crystal & space group & system & method & remark & result & observed \\
\hline
La$_2$CrRu$_3$P$_4$ & P-4m2, tetragonal & - & LDA & - & spin polarisation of the electronic states near the Fermi level -8.83 %; maximum local spin moment 2.233 μB & - \\
Mn$_2$FeZnC & P4/mmm, tetragonal & - & PBEsol & - & spin polarisation of the electronic states near the Fermi level -37.09 %; G$_{VRH}$ 75.06 GPa; modulus of elasticity (Hill average) 194.9 GPa; elastic stiffness constant C$_{11}$ 271.0 GPa; elastic stiffness constant C$_{12}$ 92.00 GPa; elastic stiffness constant C$_{13}$ 85.78 GPa & - \\
Mn$_5$Fe$_2$Co$_3$ & P4/mmm, tetragonal & (100) in-plane biaxial strain of -1% & PBEsol & - & spin polarisation of the electronic states near the Fermi level 77.98 %; maximum local spin moment 2.618 μB; ΔE vs. the undeformed cell 1.945 meV atom⁻¹; avg. in-plane stress (+ = tension) -2.783 GPa & - \\
BaMoF$_6$ & R-3, rhombohedral & +2.25% [11-20]/[0001] shear strain & PBEsol & - & spin polarisation of the electronic states near the Fermi level 100 %; maximum local spin moment 1.677 μB; ΔE vs. the undeformed cell 0.872 meV atom⁻¹; shear component of the stress tensor 0.576 GPa & - \\
V5CrFe4 & P4/mmm & - & rVV10 & doubtful & spin polarisation of the electronic states near the Fermi level 56.52 %; G$_{VRH}$ 76.44 GPa; modulus of elasticity (Hill average) 205.0 GPa; elastic stiffness constant C$_{11}$ 321.1 GPa; elastic stiffness constant C$_{12}$ 159.6 GPa; elastic stiffness constant C$_{13}$ 167.0 GPa & - \\
MgErCu2 & Fm-3m & - & PBEsol & not the ground state & spin polarisation of the electronic states near the Fermi level -72.98 %; maximum local spin moment 2.545 μB & - \\
CsRbIrCl$_4$Br$_2$ & I-4m2, tetragonal & - & PBEsol & - & spin polarisation of the electronic states near the Fermi level -64.31 %; maximum local spin moment 0.523 μB & - \\
HfZrMoS$_6$ & P-31c, trigonal & - & r²SCAN+D3(BJ) & - & spin polarisation of the electronic states near the Fermi level 94.36 %; maximum local spin moment 1.617 μB & - \\
Gd$_2$Pd$_6$In & P-3m1, trigonal & -0.75% uniaxial strain parallel to [0001] & r2SCAN & - & spin polarisation of the electronic states near the Fermi level 7.87 %; maximum local spin moment 7.092 μB; ΔE vs. the undeformed cell 0.218 meV atom⁻¹; uniaxial normal stress (compression negative) -0.530 GPa & - \\
CsMnF6 & R-3m & - & LDA+U & - & spin polarisation of the electronic states near the Fermi level 88.83 %; maximum local spin moment 2.473 μB & - \\
CaLa$_2$RhO$_6$ & R-3, rhombohedral & (0001) in-plane biaxial strain of -1.5% & OFR2 & - & spin polarisation of the electronic states near the Fermi level -92.16 %; maximum local spin moment 0.606 μB & - \\
Co$_3$RuNi$_4$Si$_4$ & Cm, monoclinic & - & r²SCAN+rVV10 & - & spin polarisation of the electronic states near the Fermi level -32.53 %; maximum local spin moment 1.281 μB & - \\
V9O17 & P-1 & +1.5% biaxial strain in the (001) plane, other dimensions held & r²SCAN-L & - & spin polarisation of the electronic states near the Fermi level 98.51 % & - \\
UCuSb & P6$_3$/mmc, hexagonal & - & r2SCAN & - & spin polarisation of the electronic states near the Fermi level 38.79 %; maximum local spin moment 2.528 μB & - \\
Co$_7$Cu & Imm2, orthorhombic & - & PBEsol & - & spin polarisation of the electronic states near the Fermi level -65.43 %; maximum local spin moment 1.653 μB & - \\
Au2Cu2O3 & I41/amd & on the lattice of Ag2Cu2O3 & r2SCAN & - & spin polarisation of the electronic states near the Fermi level -3.52 % & - \\
Mg$_4$MnPd$_5$ & P4/mmm, tetragonal & - & HSE06 & not the ground state & spin polarisation of the electronic states near the Fermi level 1.25 %; maximum local spin moment 4.494 μB & - \\
CeCu2Pb2 & I4/mmm & - & MS1 & - & spin polarisation of the electronic states near the Fermi level 36.50 %; maximum local spin moment 0.988 μB & - \\
FeGe2 & I4/mcm & +3% uniaxial strain along [100], other dimensions held & r2SCAN & - & spin polarisation of the electronic states near the Fermi level -0.25 %; maximum local spin moment 2.129 μB; ΔE vs. the undeformed cell 8.568 meV atom⁻¹; uniaxial normal stress (compression negative) 6.568 GPa & unstrained FeGe2 (I4/mcm): ordered moment = 1.2 μB (for Fe) \\
Ag$_2$CoAl$_3$ & P3m1, trigonal & - & PBEsol & - & spin polarisation of the electronic states near the Fermi level -34.81 %; maximum local spin moment 0.931 μB & - \\
C15 PuNi$_2$ & - & - & r2SCAN & - & spin polarisation of the electronic states near the Fermi level 70.40 %; maximum local spin moment 4.880 μB & - \\
Pt$_5$Ni$_3$ & R-3m, rhombohedral & - & BEEF-vdW & - & spin polarisation of the electronic states near the Fermi level -64.26 %; maximum local spin moment 0.860 μB & - \\
EuCa$_6$ & R-3, rhombohedral & (0001) in-plane biaxial strain of +1.2% & HSE06 & - & spin polarisation of the electronic states near the Fermi level 15.62 %; maximum local spin moment 7.329 μB & - \\
Gd$_3$S$_2$F$_4$ & I4/mmm, tetragonal & +1.5% uniaxial strain parallel to [001] & PBEsol & - & spin polarisation of the electronic states near the Fermi level -97.85 %; maximum local spin moment 6.769 μB; ΔE vs. the undeformed cell 1.267 meV atom⁻¹; uniaxial normal stress (compression negative) 1.680 GPa & - \\
PbSrCrSnO$_6$ & F-43m, cubic & constrained to the BaSrCrSnO$_6$ lattice & r2SCAN & - & spin polarisation of the electronic states near the Fermi level 100 %; maximum local spin moment 2.161 μB & - \\
LaSm3N4 & Pm-3m & -3.6% uniaxial strain along [110] & PBEsol & - & spin polarisation of the electronic states near the Fermi level 98.53 %; maximum local spin moment 5.069 μB; ΔE vs. the undeformed cell 13.06 meV atom⁻¹; uniaxial normal stress (compression negative) -7.197 GPa & - \\